Calculated properties

Ag1 Cu2 Se6 Y3 (P31m, no. 157) was studied in r2SCAN meta-GGA, where its atomic volume equals 24 Å^3/atom.
indium monotelluride (InTe) (R3m, no. 160) was studied in QSGW with the vertex, where its Eg (QSGW with vertex corrections) equals 1.22 eV and its vertex-corrected QSGW direct band gap equals 1.22 eV. As measured, InTe (I4/mcm) has a band gap of 0.22 eV (polycrystal, optical absorption). As measured, InTe (tetragonal TlSe-type, I4/mcm) has a band gap of 0.4 eV (77 K, scanning tunnelling spectroscopy).